- Ca2FeTaO6 (R3): r2SCAN+U largest atomic moment 3.99 μB, magnetisation 0.00 T, lead of parallel spins over the best other order -17 meV per magnetic atom
- tetragonal Ta2VO3 (P4/mmm, no. 123): PBE largest atomic moment 0.61 μB, magnetisation 0.11 T, size of the spin polarisation at Fermi level 49 %, lead of parallel spins over the best other order 1 meV per magnetic atom
- rhombohedral Ba2NiRhO6 (R-3m, no. 166): r2SCAN+U largest atomic moment 1.73 μB, size of the spin polarisation at Fermi level 100 %, lead of parallel spins over the best other order 16 meV per magnetic atom
- monoclinic Li2MnF5 (C2/c, no. 15): r2SCAN+U largest atomic moment 3.29 μB, magnetisation 0.00 T, lead of parallel spins over the best other order -9 meV per magnetic atom
- orthorhombic Ba2Mn2CuAlP4 (Pccm, no. 49): r2SCAN largest atomic moment 3.67 μB, magnetisation 0.00 T, lead of parallel spins over the best other order -524 meV per magnetic atom
- LiVBr4 (P21/c): r2SCAN+U+rVV10 largest atomic moment 1.87 μB, magnetisation 0.16 T, lead of parallel spins over the best other order 1 meV per magnetic atom
- tetragonal BaLaTi2O6 (P4/mmm, no. 123): r2SCAN (remark: the magnetic order is undecided) largest atomic moment 0.12 μB, magnetisation 0.03 T, size of the spin polarisation at Fermi level 7 %, lead of parallel spins over the best other order 1 meV per magnetic atom
- MgMnF5 (P-1): r2SCAN+U largest atomic moment 3.26 μB, magnetisation 0.00 T, lead of parallel spins over the best other order -10 meV per magnetic atom
- orthorhombic EuSn (Cmcm, no. 63): r2SCAN largest atomic moment 6.90 μB, magnetisation 1.29 T, size of the spin polarisation at Fermi level 80 %, lead of parallel spins over the best other order 20 meV per magnetic atom
- hexagonal Ho6Ir2Cd (P-6, no. 174): r2SCAN (remark: 4f moments left out; the magnetic order is undecided) largest atomic moment 0.03 μB, magnetisation 0.03 T, size of the spin polarisation at Fermi level 17 %, lead of parallel spins over the best other order 2 meV per magnetic atom
- Rh2CoSn (Fm-3m): r2SCAN largest atomic moment 2.14 μB, magnetisation 0.57 T, size of the spin polarisation at Fermi level 31 %, lead of parallel spins over the best other order 83 meV per magnetic atom; vs experiment: Rh2CoSn (phase not stated): saturation moment per atom = 0.412 μB (77 K, in 7 kOe)
- LiMnPO4 (Pna21): r2SCAN+U largest atomic moment 4.12 μB, magnetisation 0.00 T, lead of parallel spins over the best other order -3 meV per magnetic atom; vs experiment: LiMnPO4 (Pnma): ordered moment = 4.29 μB (for Mn)
- monoclinic BaCoS2 (P21/m, no. 11): r2SCAN+rVV10 largest atomic moment 2.22 μB, magnetisation 0.00 T, lead of parallel spins over the best other order -122 meV per magnetic atom; vs experiment: BaCoS2 (P4/nmm): ordered moment = 3 μB (for Co, roughly, by neutron diffraction, on a powder)
- Sr2MnSbO6 (I4/m): r2SCAN+U largest atomic moment 3.34 μB, magnetisation 0.37 T, lead of parallel spins over the best other order 8 meV per magnetic atom
- AgMnTeI (Cc): r2SCAN largest atomic moment 4.35 μB, magnetisation 0.00 T, lead of parallel spins over the best other order -52 meV per magnetic atom
- orthorhombic Rb2CoSe2 (Ibam, no. 72): r2SCAN largest atomic moment 2.32 μB, magnetisation 0.00 T, lead of parallel spins over the best other order -95 meV per magnetic atom
- tetragonal LiCuFeF6 (P42nm, no. 102): r2SCAN largest atomic moment 3.96 μB, magnetisation 0.00 T, lead of parallel spins over the best other order -22 meV per magnetic atom
- tetragonal Rb3NiF6 (I4/m, no. 87): r2SCAN+U largest atomic moment 2.22 μB, magnetisation 0.20 T
- tetragonal Cs5K2Fe2F11 (I4mm, no. 107): r2SCAN+U largest atomic moment 3.44 μB, magnetisation 0.00 T, lead of parallel spins over the best other order -33 meV per magnetic atom
- CsCl-type MnZn: r2SCAN largest atomic moment 3.82 μB, magnetisation 0.00 T, size of the spin polarisation at Fermi level 0.0 %, lead of parallel spins over the best other order -26.7 meV per magnetic atom; vs experiment: Mn0.50Zn0.50 (alloy, β1, CsCl type, Pm-3m): ordered moment = 3.4 μB (for Mn, canted, total Mn moment, neutron diffraction)
- orthorhombic LaGdPtTe3 (Cmcm, no. 63): r2SCAN largest atomic moment 7.02 μB, magnetisation 0.00 T, lead of parallel spins over the best other order 0.0 meV per magnetic atom
- tetragonal MnReO2Cl4 (I4/m, no. 87): r2SCAN+rVV10 largest atomic moment 3.78 μB, magnetisation 0.00 T, lead of parallel spins over the best other order -31.9 meV per magnetic atom
- rhombohedral NpB2C (R-3m, no. 166): PBE largest atomic moment 2.93 μB, magnetisation 0.00 T, size of the spin polarisation at Fermi level 0.0 %, lead of parallel spins over the best other order -2 meV per magnetic atom; vs experiment: ordered moment = 1.05 μB (for Np, 4 K, 237Np Mössbauer spectroscopy)
- LiU3O8 (Amm2): r2SCAN largest atomic moment 0.89 μB, magnetisation 0.00 T, lead of parallel spins over the best other order -8 meV per magnetic atom
- tetragonal K2MgFeF6 (P4/mmm, no. 123): r2SCAN+U largest atomic moment 3.45 μB, magnetisation 0.00 T, lead of parallel spins over the best other order -17 meV per magnetic atom
- orthorhombic LiCoRhO4 (Imma, no. 74): r2SCAN largest atomic moment 0.35 μB, magnetisation 0.17 T, size of the spin polarisation at Fermi level 99 %, lead of parallel spins over the best other order 18 meV per magnetic atom
- tetragonal Mo5FeB2 (I4/mcm, no. 140): r2SCAN largest atomic moment 2.27 μB, magnetisation 0.00 T, size of the spin polarisation at Fermi level 0.0 %, lead of parallel spins over the best other order -45 meV per magnetic atom
- perovskite rubidium cobalt fluoride: r2SCAN+U largest atomic moment 2.64 μB, magnetisation 0.00 T, lead of parallel spins over the best other order -44 meV per magnetic atom; vs experiment: RbCoF3 (phase not stated): ordered moment = 3 μB (for Co, 4.2 K)
- monoclinic Y2Co15Ni2 (C2/m, no. 12): r2SCAN largest atomic moment 1.97 μB, magnetisation 1.29 T, size of the spin polarisation at Fermi level 62 %, lead of parallel spins over the best other order 97 meV per magnetic atom
- orthorhombic ZrTiI4 (Pmn21, no. 31): r2SCAN+rVV10 largest atomic moment 1.26 μB, magnetisation 0.00 T, lead of parallel spins over the best other order -129 meV per magnetic atom
- monoclinic Mn8FeGe (P21, no. 4): r2SCAN largest atomic moment 3.72 μB, magnetisation 0.73 T, size of the spin polarisation at Fermi level 15 %, lead of parallel spins over the best other order -173 meV per magnetic atom
- orthorhombic Rb3CrI5Cl (Amm2, no. 38): r2SCAN+rVV10 largest atomic moment 2.90 μB, magnetisation 0.00 T, lead of parallel spins over the best other order -9 meV per magnetic atom